C3H9N9O2 (P21): calculated and measured properties

Volume: calculated: r²SCAN+rVV10 8.57 Å³/atom | expt.: 8.99 Å³/atom (200 K, diffraction)